Calculated properties

With revPBE, we obtain for 2H-cesium nickel fluoride a highest spin moment of any atom of 1.641 Bohr magnetons. In experiments on it, the ordered moment is 2.26 μB (for Ni, neutron diffraction).